RuTiAs [Ima2] was studied in r2SCAN, where its formation energy from the elements equals -0.79 eV atom⁻¹.
Ni5Bi2O12 [C2/m] (temperature: 300) was studied in PET-OMat, anharmonic (SCPH) (on a structure that the potential relaxed and DFT didn't), where its lowest static mode wavenumber in the superlattice at 300 K from SCPH using a machine-learned force field equals 51 cm^-1, its static frequency of the softest cell-doubling mode at 300 K (SCPH, machine-learned potential) equals 56 cm^-1, its σ^A(300 K) from SCPH using an ML potential equals 0.25, its vibrational contribution to the free energy at 300 K by SCPH with a machine-learned force field (MLFF) equals 34.3 meV per atom and its minimum T with no imaginary phonon modes (SCPH + MLIP) equals 0.0 K.
ScLiPN3 [Cc] was studied in HSE06, where its calculated E_gap equals 3.42 eV.
Within HSE06, NaAlThO4 [I4mm] is found to have a calculated smallest direct band-gap energy E_g,dir of 4.79 eV.
Within r2SCAN, Zn3RbSb3 [Fmmm] is found to have a formation energy from the elements of -0.23 eV atom⁻¹.
SnCa2Cl6 [R-3] was studied in r2SCAN+rVV10, where its magnetic moment equals 0.00 μB per atom.
Within PBE, InBa2O3Cl [P4/nmm] is found to have a volume per atom of 19.9 Å³ per atom.
Mn2Rb3Sb2F13 [C2/m] was studied in r2SCAN+U, where its largest site-resolved magnetic moment equals 4.23 Bohr magnetons, its saturation magnetisation μ_0M_s equals 0.00 T and its energy of the lowest non-ferromagnetic order relative to the ferromagnetic state equals -19 meV per magnetic atom.
Li5GaO4 [Pbca] was studied in HSE06, where its volume per atom equals 9.4 Å³ per atom. Experiment gives Li5GaO4 (Pbca) a volume of 9.60 Å³/atom (diffraction).
Ba2CoRuO6 [I4/mmm] (double counting: following, kelvin: 600) was studied in PBEsol+DMFT at 600 K, where its magnetic-ion contribution to the states at the poorer edge of that gap equals 38 %.
CuF2 [Pbca] was studied in r2SCAN+D4, where its largest site-resolved magnetic moment equals 0.74 Bohr magnetons, its saturation magnetisation μ_0M_s equals 0.00 T and its energy of the lowest non-ferromagnetic order relative to the ferromagnetic state equals -22 meV per magnetic atom. Experiment gives CuF2 (P21/c) an ordered moment of 0.75 μB (for Cu, at 1.9 K, by neutron diffraction, on a powder).
Within GW (G0W0@r2SCAN), TaHf2LuO8 [Cmc21] (start: r²SCAN) is found to have a calculated E_gap of 6.06 eV.
Within HSE06, UNa4O5 [I4/m] is found to have a calculated smallest direct band-gap energy E_g,dir of 4.15 eV.
Within r2SCAN+U, FeMnLi2O4 [C2/c] is found to have a largest site-resolved magnetic moment of 3.96 Bohr magnetons, a saturation magnetisation μ_0M_s of 0.00 T and an energy of the lowest non-ferromagnetic order relative to the ferromagnetic state of -39 meV per magnetic atom.
Within r2SCAN+rVV10, Tl2InGaTe4 [I-42m] is found to have a D_calc of 7.21 g cm⁻³, a decomposition energy (negative if stable) of 3 meV per atom and an E_coh of 3.01 eV atom⁻¹.
Within r2SCAN+rVV10, Hg2GeSe4 [I-4] is found to have a volume per atom of 26.4 Å³ per atom. Experimentally, it has a volume of 25.93 Å³/atom (diffraction).
Within r2SCAN+U, VGaNiO5 [C2/c] is found to have an energy of the lowest non-ferromagnetic order relative to the ferromagnetic state of -6 meV per magnetic atom.
Within r2SCAN+U, wolframite-type MoMnO4 is found to have a donor d-state share of the VB top or acceptor d-state share of the CB bottom (whichever is smaller) of 49 %.
Within r2SCAN, Ga2Fe8C [Cmmm] is found to have a bulk modulus of 154 GPa.
PtIrBaGe2 [P4/nmm] was studied in r2SCAN, where its formation energy from the elements equals -0.72 eV atom⁻¹.
NaMgSO4F [C2/c] was studied in r2SCAN, where its volume per atom equals 11.4 Å³ per atom.
Mg2TaN3 [C2/c] was studied in HSE06, where its calculated E_gap equals 2.69 eV.
Within r2SCAN, GaCuMn [P63/mmc] is found to have a largest site-resolved magnetic moment of 3.85 Bohr magnetons, a saturation magnetisation μ_0M_s of 0.00 T, a magnitude of the spin polarization at the Fermi level of 0.0 % and an energy of the lowest non-ferromagnetic order relative to the ferromagnetic state of -34 meV per magnetic atom.
LuAlO3 [R-3] was studied in PBEsol, where its D_calc equals 7.44 g cm⁻³. In the lab, LuAlO3 (perovskite, Pnma) shows a density of 8.34 g/cm³ (single crystal).
Within PBE, NbRhP [Pnma] is found to have a D_calc of 8.74 g cm⁻³, a decomposition energy (negative if stable) of -68 meV per atom, an E_coh of 6.32 eV atom⁻¹ and a D(E_F) of 0.68 per eV per atom.
Within r2SCAN+rVV10, AgAc2RbPo4 [Cmcm] is found to have a magnetic moment of 0.00 μB per atom.
wurtzite LiCl was studied in r2SCAN0, where its volume per atom equals 20.2 Å³ per atom. In experiments on LiCl (Fm-3m), the volume is 17.00 Å³/atom (diffraction).
CoLiBO3 [P-1] was studied in r2SCAN, where its largest site-resolved magnetic moment equals 2.46 Bohr magnetons, its saturation magnetisation μ_0M_s equals 0.00 T and its energy of the lowest non-ferromagnetic order relative to the ferromagnetic state equals -5 meV per magnetic atom.
BeCu2 [I4/mcm] was studied in r2SCAN, where its D_calc equals 7.38 g cm⁻³, its decomposition energy (negative if stable) equals 31 meV per atom, its E_coh equals 3.91 eV atom⁻¹ and its D(E_F) equals 0.20 per eV per atom.
Ti3NH4 [R-3m] was studied in r2SCAN, where its D_calc equals 4.38 g cm⁻³, its decomposition energy (negative if stable) equals -21 meV per atom, its E_coh equals 4.44 eV atom⁻¹ and its D(E_F) equals 0.38 per eV per atom.
Within PBE, DyPt2Sn [P63/mmc] is found to have a volume per atom of 20.5 Å³ per atom.
Within r2SCAN, Cu2PtPd3Mg2 [I-4m2] is found to have a magnetic moment of 0.00 μB per atom.